[Boltzmann equation in r²SCAN] Cs5SnP3 in P21/c: Wigner coherence term as a fraction of the total lattice thermal conductivity at room temperature (r2SCAN, Boltzmann transport) = 46.00 %, max-to-min anisotropy ratio of the phonon thermal conductivity at room temperature from r²SCAN BTE calculations = 1.08, minimum principal component of κph(300 K) from the BTE at the r²SCAN level = 0.27 W m⁻¹ K⁻¹, mean relative phonon linewidth at room temperature (BTE, r2SCAN) = 4.80 %, lattice thermal conductivity (κxx + κyy + κzz)/3 at room temperature in r2SCAN = 0.28 W m⁻¹ K⁻¹
[Boltzmann equation in r²SCAN] X1-La2SiO5: Wigner coherence term as a fraction of the total lattice thermal conductivity at room temperature (r2SCAN, Boltzmann transport) = 15.45 %, κL,max/κL,min (r2SCAN, 300 K) = 1.4, lowest directional κL at room temperature (r2SCAN) = 2.65 W m⁻¹ K⁻¹, mode-averaged phonon linewidth normalized by frequency at room temperature with the r2SCAN meta-GGA = 2.6 %, BTE-calculated mean phonon thermal conductivity κph at room temperature using the r²SCAN functional = 3.09 W m⁻¹ K⁻¹
[Boltzmann equation in r²SCAN] monoclinic Al19Ga5Fe7 in Pm: Wigner coherence term as a fraction of the total lattice thermal conductivity at room temperature (r2SCAN, Boltzmann transport) = 52.37 %, max-to-min anisotropy ratio of the phonon thermal conductivity at room temperature from r²SCAN BTE calculations = 1.01, minimum principal component of κph(300 K) from the BTE at the r²SCAN level = 1.27 W m⁻¹ K⁻¹, mean relative phonon linewidth at room temperature (BTE, r2SCAN) = 4.12 %, lattice thermal conductivity (κxx + κyy + κzz)/3 at room temperature in r2SCAN = 1.28 W m⁻¹ K⁻¹
[Boltzmann equation in r²SCAN] tetragonal RhNaGeO4 in P4122: Wigner coherence term as a fraction of the total lattice thermal conductivity at room temperature (r2SCAN, Boltzmann transport) = 2.98 %, κL,max/κL,min (r2SCAN, 300 K) = 1.1, lowest directional κL at room temperature (r2SCAN) = 17.24 W m⁻¹ K⁻¹, mode-averaged phonon linewidth normalized by frequency at room temperature with the r2SCAN meta-GGA = 1.0 %, BTE-calculated mean phonon thermal conductivity κph at room temperature using the r²SCAN functional = 17.62 W m⁻¹ K⁻¹
[Boltzmann equation in r²SCAN] pyrochlore Sn2Lu2O7: Wigner coherence term as a fraction of the total lattice thermal conductivity at room temperature (r2SCAN, Boltzmann transport) = 25.20 %, max-to-min anisotropy ratio of the phonon thermal conductivity at room temperature from r²SCAN BTE calculations = 1.00, lowest directional κL at room temperature (r2SCAN) = 2.30 W m⁻¹ K⁻¹, mean relative phonon linewidth at room temperature (BTE, r2SCAN) = 5.55 %, BTE-calculated mean phonon thermal conductivity κph at room temperature using the r²SCAN functional = 2.33 W m⁻¹ K⁻¹
[Boltzmann equation in r²SCAN] Ir2Pt3P10 in P21/c: Wigner coherence term as a fraction of the total lattice thermal conductivity at room temperature (r2SCAN, Boltzmann transport) = 0.30 %, max-to-min anisotropy ratio of the phonon thermal conductivity at room temperature from r²SCAN BTE calculations = 1.40, minimum principal component of κph(300 K) from the BTE at the r²SCAN level = 35.86 W m⁻¹ K⁻¹, mean relative phonon linewidth at room temperature (BTE, r2SCAN) = 0.22 %, lattice thermal conductivity (κxx + κyy + κzz)/3 at room temperature in r2SCAN = 44.5 W m⁻¹ K⁻¹
[Boltzmann equation in r²SCAN] ZrCoBi in F-43m: Wigner coherence term as a fraction of the total lattice thermal conductivity at room temperature (r2SCAN, Boltzmann transport) = 0.00 %, max-to-min anisotropy ratio of the phonon thermal conductivity at room temperature from r²SCAN BTE calculations = 1.00, minimum principal component of κph(300 K) from the BTE at the r²SCAN level = 17.20 W m⁻¹ K⁻¹, mean relative phonon linewidth at room temperature (BTE, r2SCAN) = 0.50 %, lattice thermal conductivity (κxx + κyy + κzz)/3 at room temperature in r2SCAN = 17.2 W m⁻¹ K⁻¹ [measured: thermal conductivity = 16.2 W/(m K) (polycrystal, 98.1% dense, 295 K, less the electrons' part, laser flash)]
[Boltzmann equation in r²SCAN] hexagonal CoPaGe in P63mc: Wigner coherence term as a fraction of the total lattice thermal conductivity at room temperature (r2SCAN, Boltzmann transport) = 9.00 %, max-to-min anisotropy ratio of the phonon thermal conductivity at room temperature from r²SCAN BTE calculations = 1.33, minimum principal component of κph(300 K) from the BTE at the r²SCAN level = 1.89 W m⁻¹ K⁻¹, mean relative phonon linewidth at room temperature (BTE, r2SCAN) = 4.50 %, BTE-calculated mean phonon thermal conductivity κph at room temperature using the r²SCAN functional = 2.10 W m⁻¹ K⁻¹
[Boltzmann equation in r²SCAN+rVV10] CuPd3O4 in Cmmm: Wigner coherence term as a fraction of the total lattice thermal conductivity at room temperature (r2SCAN, Boltzmann transport) = 0.21 %, mean relative phonon linewidth at room temperature (BTE, r2SCAN) = 0.43 %
[Boltzmann equation in r²SCAN] orthorhombic WO3 in Pbcm: Wigner coherence term as a fraction of the total lattice thermal conductivity at room temperature (r2SCAN, Boltzmann transport) = 11.11 %, max-to-min anisotropy ratio of the phonon thermal conductivity at room temperature from r²SCAN BTE calculations = 1.89, minimum principal component of κph(300 K) from the BTE at the r²SCAN level = 5.37 W m⁻¹ K⁻¹, mean relative phonon linewidth at room temperature (BTE, r2SCAN) = 1.84 %, lattice thermal conductivity (κxx + κyy + κzz)/3 at room temperature in r2SCAN = 7.1 W m⁻¹ K⁻¹
[Boltzmann equation in r²SCAN+rVV10] trigonal InSiSe3 in P-31m: Wigner coherence term as a fraction of the total lattice thermal conductivity at room temperature (r2SCAN, Boltzmann transport) = 3.58 %, r2SCAN+rVV10 anisotropy ratio (max/min) of the lattice thermal conductivity at room temperature = 2.8, minimum principal component of κph(300 K) from the BTE at the r²SCAN level = 1.54 W m⁻¹ K⁻¹, mode-averaged phonon linewidth normalized by frequency at room temperature in r2SCAN with van der Waals corrections = 1.8 %, BTE-calculated mean phonon thermal conductivity κph at room temperature using the r²SCAN functional = 3.35 W m⁻¹ K⁻¹
[Boltzmann equation in r²SCAN] BeB2O4 in P-1: Wigner coherence term as a fraction of the total lattice thermal conductivity at room temperature (r2SCAN, Boltzmann transport) = 0.59 %, max-to-min anisotropy ratio of the phonon thermal conductivity at room temperature from r²SCAN BTE calculations = 1.74, minimum principal component of κph(300 K) from the BTE at the r²SCAN level = 61.33 W m⁻¹ K⁻¹, mean relative phonon linewidth at room temperature (BTE, r2SCAN) = 0.30 %, BTE-calculated mean phonon thermal conductivity κph at room temperature using the r²SCAN functional = 82.34 W m⁻¹ K⁻¹
[Boltzmann equation in r²SCAN] tetragonal Be5Te3Se2 in I-4m2: Wigner coherence term as a fraction of the total lattice thermal conductivity at room temperature (r2SCAN, Boltzmann transport) = 0.26 %, max-to-min anisotropy ratio of the phonon thermal conductivity at room temperature from r²SCAN BTE calculations = 1.87, minimum principal component of κph(300 K) from the BTE at the r²SCAN level = 22.37 W m⁻¹ K⁻¹, mode-averaged phonon linewidth normalized by frequency at room temperature with the r2SCAN meta-GGA = 0.3 %, lattice thermal conductivity (κxx + κyy + κzz)/3 at room temperature in r2SCAN = 35.35 W m⁻¹ K⁻¹
[Boltzmann equation in r²SCAN] Pb3O4 in Pbam: Wigner coherence term as a fraction of the total lattice thermal conductivity at room temperature (r2SCAN, Boltzmann transport) = 15.25 %, max-to-min anisotropy ratio of the phonon thermal conductivity at room temperature from r²SCAN BTE calculations = 2.55, minimum principal component of κph(300 K) from the BTE at the r²SCAN level = 1.19 W m⁻¹ K⁻¹, mean relative phonon linewidth at room temperature (BTE, r2SCAN) = 6.20 %, lattice thermal conductivity (κxx + κyy + κzz)/3 at room temperature in r2SCAN = 1.93 W m⁻¹ K⁻¹
[Boltzmann equation in r²SCAN] MgSiO3 ilmenite: Wigner coherence term as a fraction of the total lattice thermal conductivity at room temperature (r2SCAN, Boltzmann transport) = 1.85 %, max-to-min anisotropy ratio of the phonon thermal conductivity at room temperature from r²SCAN BTE calculations = 1.39, minimum principal component of κph(300 K) from the BTE at the r²SCAN level = 20.16 W m⁻¹ K⁻¹, mean relative phonon linewidth at room temperature (BTE, r2SCAN) = 0.87 %, BTE-calculated mean phonon thermal conductivity κph at room temperature using the r²SCAN functional = 25.47 W m⁻¹ K⁻¹, r²SCAN κl,avg at room temperature and grain size d = 20 nm = 9.2 W m⁻¹ K⁻¹ [measured: MgSiO3 (enstatite, Pbca): thermal conductivity = 4.5 W/(m K) (298 K, average of literature measurements, mostly 20-35 C)]
[Boltzmann equation in r²SCAN] orthorhombic Pt2ZnO5 in Pmn21: Wigner coherence term as a fraction of the total lattice thermal conductivity at room temperature (r2SCAN, Boltzmann transport) = 0.87 %, max-to-min anisotropy ratio of the phonon thermal conductivity at room temperature from r²SCAN BTE calculations = 5.33, minimum principal component of κph(300 K) from the BTE at the r²SCAN level = 11.28 W m⁻¹ K⁻¹, mean relative phonon linewidth at room temperature (BTE, r2SCAN) = 0.51 %, lattice thermal conductivity (κxx + κyy + κzz)/3 at room temperature in r2SCAN = 32.2 W m⁻¹ K⁻¹